First-principles data

Within HSE, Ta<sub>2</sub>Ba<sub>4</sub>O<sub>9</sub> (P-6) is found to have a theoretical smallest direct gap of 4.89 eV.
Within HSE, Cs2PdF4 (I4/mmm) is found to have a theoretical smallest direct gap of 4.61 eV.
LiCaH3 (I4/mcm) was studied in HSE, where its theoretical smallest direct gap equals 2.37 eV.
beta-hafnium nitride iodide was studied in HSE, where its theoretical smallest direct gap equals 2.97 eV.
Within HSE, PbPdTi (F-43m) is found to have a theoretical smallest direct gap of 1.52 eV.
Within HSE, BeCN<sub>2</sub> (Pnma) is found to have a theoretical smallest direct gap of 2.88 eV.
HgCs<sub>2</sub>F<sub>4</sub> (I4/mmm) was studied in r²SCAN, where its theoretical smallest direct gap equals 3.93 eV.
Within HSE, gallium oxide (Ga<sub>2</sub>O<sub>3</sub>) (P-3m1) is found to have a theoretical smallest direct gap of 4.07 eV. In the lab, Ga2O3 (β, C2/m) shows a smallest direct gap of 4.9 eV (ARPES).
Within HSE, Er<sub>8</sub>Li<sub>2</sub>H<sub>8</sub>S<sub>9</sub> (R-3m) (remark: 4f levels left out) is found to have a theoretical smallest direct gap of 2.50 eV.
WUO<sub>6</sub> (Fm-3m) was studied in HSE, where its theoretical smallest direct gap equals 3.36 eV.
Within HSE, vanadyl phosphate (VO(PO<sub>4</sub>)) (P4/n) is found to have a theoretical smallest direct gap of 3.72 eV.
Within HSE, barium pyrovanadate (Ba<sub>2</sub>V<sub>2</sub>O<sub>7</sub>) (P-1) is found to have a theoretical smallest direct gap of 5.18 eV. In the lab, it shows a band gap of 3.09 eV (powder, UV-visible absorption edge).